| Crystal | Space group | Case | Method | Remark | Result | experiment |
|---|---|---|---|---|---|---|
| TiSiC2 | P63mc | - | DFT-PBE | - | density 3.500 g/cm3; mean nearest-neighbor separation 1.928 Å; unit-cell parameter a 3.242 Å; lattice parameter c 10.42 Å; average distance from the Ti site to its 4 nearest neighbors 2.020 Å | - |
| δ-AuSn | P6_3/mmc, #194 | - | DFT-PBE | - | density 10.97 g/cm3; mean nearest-neighbor separation 2.873 Å; unit-cell parameter a 4.415 Å; lattice parameter c 5.661 Å; average distance from the Au site to its 8 nearest neighbors 2.894 Å | density 11.6 g/cm³ (NiAs type), a = 4.323, c = 5.517 Å (δ) |
| ordered In0.8Al0.2P0.8As0.2 | Cm, #8 | - | DFT-PBE | - | density 4.415 g/cm3; mean nearest-neighbor separation 2.511 Å; unit-cell parameter a 21.72 Å; cell parameter along the b axis 4.173 Å; lattice parameter c 5.906 Å; angle β between the conventional lattice vectors a and c 105.7 degrees | - |
| CrTi6C4Ge | P-6m2, #187 | - | DFT-PBE | - | density 5.164 g/cm3; mean nearest-neighbor separation 2.221 Å; unit-cell parameter a 3.068 Å; lattice parameter c 18.15 Å; average distance from the Ge site to its 6 nearest neighbors 2.759 Å | - |
| CuTlO2 | P6_3/mmc, #194 | at a pressure of 12 GPa | DFT-PBE | - | density 8.704 g/cm3; mean nearest-neighbor separation 1.908 Å; shortest interatomic distance involving Cu 1.794 Å | - |
| Ag | - | uniaxial strain ε = +2% along [001] | DFT-PBE | - | density 10.03 g/cm3; mean nearest-neighbor separation 2.906 Å; min. Ag–1NN distance 2.906 Å; maximum first-shell bond length around silver 2.948 Å; mean transverse strain ε_trans -0.827 % | unstrained Ag (Fm-3m): density 10.53 g/cm³ (polycrystal, rod) |
| V4Pd2AlBi | Cm, #8 | - | DFT-PBEsol | - | density 9.021 g/cm3; mean nearest-neighbor separation 2.492 Å; unit-cell parameter a 9.053 Å; cell parameter along the b axis 4.456 Å; lattice parameter c 6.352 Å; angle β between the conventional lattice vectors a and c 110.4 degrees | - |
| ordered Ca0.5Sr0.5TiO3 | P4/mmm, #123 | - | DFT-PBEsol | - | density 4.561 g/cm3; mean nearest-neighbor separation 2.096 Å; unit-cell parameter a 5.480 Å; lattice parameter c 3.873 Å; average distance from the Ca site to its 12 nearest neighbors 2.731 Å | - |
| B4 MgS | - | - | DFT-PBE | - | density 2.031 g/cm3; mean nearest-neighbor separation 2.463 Å; unit-cell parameter a 4.050 Å; lattice parameter c 6.486 Å; average distance from the S site to its 4 nearest neighbors 2.465 Å | MgS (Fm-3m): density 2.66 g/cm³ (calculated from X-ray cell) |
| α-MnSe | Fm-3m, #225 | - | DFT-PBE | not the ground state | density 5.673 g/cm3; mean nearest-neighbor separation 2.696 Å; unit-cell parameter a 5.392 Å; average distance from the Se site to its 6 nearest neighbors 2.696 Å | density 5.55 g/cm³ (288 K), a = 5.459 Å (rock salt) |
| CoSi | P6_3/mmc, #194 | - | DFT-PBEsol | - | density 5.018 g/cm3; mean nearest-neighbor separation 2.220 Å; unit-cell parameter a 3.870 Å; lattice parameter c 4.441 Å; shortest interatomic distance involving Co 2.220 Å | CoSi (B20, P213): density 6.5 g/cm³ |
| HfGe2SiO8 | C222, #21 | - | DFT-PBE | - | density 5.980 g/cm3; mean nearest-neighbor separation 1.876 Å; unit-cell parameter a 5.304 Å; cell parameter along the b axis 9.416 Å; lattice parameter c 5.336 Å; average distance from the Si site to its 6 nearest neighbors 1.827 Å | - |
| Na4Sb3Br3 | Cm, #8 | - | DFT-PBEsol | - | density 3.858 g/cm3; mean nearest-neighbor separation 2.848 Å; unit-cell parameter a 8.900 Å; cell parameter along the b axis 7.070 Å; lattice parameter c 10.36 Å; angle β between the conventional lattice vectors a and c 113.1 degrees | - |
| LaYO3 | P3m1 | - | DFT-PBEsol | - | density 6.273 g/cm3; mean nearest-neighbor separation 2.307 Å; unit-cell parameter a 3.777 Å; lattice parameter c 5.911 Å; average distance from the Y site to its 4 nearest neighbors 2.220 Å | - |
| PbC3O8 | Immm, #71 | - | DFT-PBEsol | - | density 4.666 g/cm3; mean nearest-neighbor separation 1.505 Å; unit-cell parameter a 5.867 Å; cell parameter along the b axis 6.093 Å; lattice parameter c 7.391 Å; avg. 1NN shell distance (C site) 1.716 Å | - |
| ZnMnTe2 | C2/m | - | DFT-PBE | - | density 6.504 g/cm3; mean nearest-neighbor separation 2.847 Å; unit-cell parameter a 7.051 Å; cell parameter along the b axis 4.051 Å; lattice parameter c 7.091 Å; angle β between the conventional lattice vectors a and c 108.8 degrees | - |
| Nb2Ge | P-3m1, #164 | - | DFT-PBEsol | - | density 8.045 g/cm3; mean nearest-neighbor separation 2.613 Å; unit-cell parameter a 3.327 Å; lattice parameter c 5.566 Å; average distance from the Ge site to its 6 nearest neighbors 2.613 Å | - |
| HgSO4 | Pmn2_1, #31 | - | DFT-PBE | - | density 5.996 g/cm3; mean nearest-neighbor separation 1.620 Å; unit-cell parameter a 6.632 Å; cell parameter along the b axis 4.953 Å; lattice parameter c 5.002 Å; average distance from the Hg site to its 6 nearest neighbors 2.504 Å | density 6.47 g/cm³ (orthorhombic, 298 K), a = 6.581, b = 4.785, c = 4.821 Å (diffraction, on the paper's own axes) |
| ordered ScSbSe0.5Te2.5 | Pm, #6 | - | PBE+D3(BJ) | - | density 6.004 g/cm3; mean nearest-neighbor separation 2.854 Å; unit-cell parameter a 7.126 Å; cell parameter along the b axis 4.117 Å; lattice parameter c 10.18 Å; angle β between the conventional lattice vectors a and c 103.3 degrees | - |
| NiSi | P6_3/mmc, #194 | relaxed from the NiAs structure type | DFT-PBEsol | - | density 5.789 g/cm3; mean nearest-neighbor separation 2.333 Å; unit-cell parameter a 3.480 Å; lattice parameter c 4.747 Å; shortest interatomic distance involving Ni 2.333 Å | NiSi (Pnma): density 5.927 g/cm³ (X-ray) |
| RuIr2TaO8 | Cmm2, #35 | - | DFT-PBE | - | density 9.814 g/cm3; mean nearest-neighbor separation 1.993 Å; unit-cell parameter a 6.498 Å; cell parameter along the b axis 6.624 Å; lattice parameter c 6.247 Å; average distance from the Ta site to its 6 nearest neighbors 1.999 Å | - |
| Zr2Al | I4/mcm, #140 | - | DFT-PBE | - | density 5.513 g/cm3; mean nearest-neighbor separation 2.851 Å; unit-cell parameter a 6.835 Å; lattice parameter c 5.402 Å; average distance from the Al site to its 10 nearest neighbors 2.881 Å | a = 6.854, c = 5.501 Å (powder, X-ray diffraction); Zr2Al (phase not stated): density 5.654 g/cm³ (X-ray density) |
| MgIn2HfO6 | P-3m1, #164 | - | DFT-r2SCAN | - | density 6.926 g/cm3; mean nearest-neighbor separation 2.089 Å; unit-cell parameter a 3.481 Å; lattice parameter c 12.07 Å; avg. 1NN shell distance (In site) 1.994 Å | - |
| PdAgSn8 | C222, #21 | - | DFT-PBEsol | - | density 7.981 g/cm3; mean nearest-neighbor separation 2.792 Å; unit-cell parameter a 6.473 Å; cell parameter along the b axis 11.52 Å; lattice parameter c 6.496 Å; average distance from the Ag site to its 8 nearest neighbors 2.879 Å | - |
| C | R-3m, #166 | relaxed from R-3m polymorph 1 | rev-vdW-DF2 | - | density 2.248 g/cm3; mean nearest-neighbor separation 1.423 Å; unit-cell parameter a 2.465 Å; lattice parameter c 20.23 Å; shortest interatomic distance involving C 1.423 Å | C (graphite, P63/mmc): density 2.2 g/cm³ (293 K, average) |
| HfZr2MoO8 | Pmm2, #25 | - | DFT-PBE | - | density 7.341 g/cm3; mean nearest-neighbor separation 2.094 Å; unit-cell parameter a 3.584 Å; cell parameter along the b axis 3.585 Å; lattice parameter c 10.30 Å; average distance from the Mo site to its 4 nearest neighbors 2.087 Å | - |
| SnSi2 | Imm2, #44 | - | DFT-PBEsol | - | density 3.971 g/cm3; mean nearest-neighbor separation 2.433 Å; unit-cell parameter a 4.094 Å; cell parameter along the b axis 12.29 Å; lattice parameter c 5.814 Å; average distance from the Sn site to its 4 nearest neighbors 2.582 Å | - |
| GaAsS2Se2 | Pm, #6 | - | PBE+D3(BJ) | - | density 4.910 g/cm3; mean nearest-neighbor separation 2.470 Å; unit-cell parameter a 5.902 Å; cell parameter along the b axis 3.465 Å; lattice parameter c 6.064 Å; angle β between the conventional lattice vectors a and c 90.08 degrees | - |
| ordered TlCuCl1.5Br1.5 | Cm, #8 | - | DFT-PBEsol | - | density 5.989 g/cm3; mean nearest-neighbor separation 2.518 Å; unit-cell parameter a 11.75 Å; cell parameter along the b axis 6.774 Å; lattice parameter c 6.165 Å; angle β between the conventional lattice vectors a and c 94.71 degrees | - |
| cubic CsPbBr3 | - | uniaxial strain ε = -1.5% along [110] | DFT-PBEsol | - | density 4.794 g/cm3; mean nearest-neighbor separation 3.159 Å; min. Br–1NN distance 2.926 Å; maximum first-shell bond length around bromine 2.933 Å; mean transverse strain ε_trans 0.588 % | unstrained CsPbBr3 (orthorhombic, Pnma): density 4.87 g/cm³ (300 K) |
| AuPdIn | F-43m | - | DFT-PBEsol | - | density 11.34 g/cm3; mean nearest-neighbor separation 2.709 Å; unit-cell parameter a 6.257 Å; average distance from the Pd site to its 4 nearest neighbors 2.709 Å | - |
| Heusler MnCo2Sb | Fm-3m | - | DFT-PBEsol | - | density 9.360 g/cm3; mean nearest-neighbor separation 2.570 Å; unit-cell parameter a 5.935 Å; average distance from the Sb site to its 8 nearest neighbors 2.570 Å | - |